Calculated properties

* Cu$_5$Ag [P4/mmm, no. 123]: MACE-MPA-0 (machine-learned potential) cell volume per atom 13.1 A^3/atom
* Ta11Ru [Immm]: HSE06 (remark: doubtful: it includes the strain energy of another functional's geometry) formation energy per atom -0.13 eV/atom
* GaPd$_{14}$Cr [P4/mmm, no. 123], Cr$_{\mathrm{Pd}}^{0}$ (site 2 of 5), simulation box of 32 atoms: r²SCAN (remark: doubtful) net magnetic moment of the simulation cell (spin only) 9.118 Bohr magnetons
* Ge$_4$TeS$_3$Se$_4$ [P1, no. 1]: PET-MAD-S 1.6+D3(BJ) (machine-learned potential) modulus of rigidity (Hill average) 7.41 GPa, E$_{Hill}$ 19.07 GPa, highest zone-center phonon frequency of the computed cell 381.1 cm-1, VRH Poisson's ratio 0.287
* Ru$_5$CoTiTa [Pm, no. 6]: PBEsol mean density of states in a window of roughly ±0.4 eV centred on E$_F$ 1.157 states/eV per atom, highest zone-center phonon frequency of the computed cell 240.8 cm-1, mixing energy relative to TaTiCo$_6$ and TaTiRu$_6$ in the Pmm2 structure 15.12 meV/atom
* Bi$_2$OS$_2$ [C2/m, no. 12], two-dimensional (2D) nanosheet, 1-layer-thick film: HISS+SOC calculated lowest direct band-gap energy E$_{dir}$ 2.553 eV, m$_h$* (harmonic average over directions) 1.930 m_0; vs experiment: bulk Bi2OS2 (tetragonal layered, CeOBiS2 type, P4/nmm): band gap = 0.99 eV (powder, diffuse reflectance)
* CuAgB2F10 [P4]: PBEsol net magnetic moment μ 0.07 μB/atom
* (0001)-oriented AuPt$_3$Sb$_8$ surface [R$\bar{3}$, no. 148], thickness t = 7.5 Å: PET-OMat-S (machine-learned potential) surface energy 0.96 J m-2